Calculated properties

| Formula | Functional | Volume per atom [Å3/atom] | measured |
|---|---|---|---|
| body-centered cubic titanium | LDA | 16 | volume 17.68 Å³/atom (298 K, diffraction) |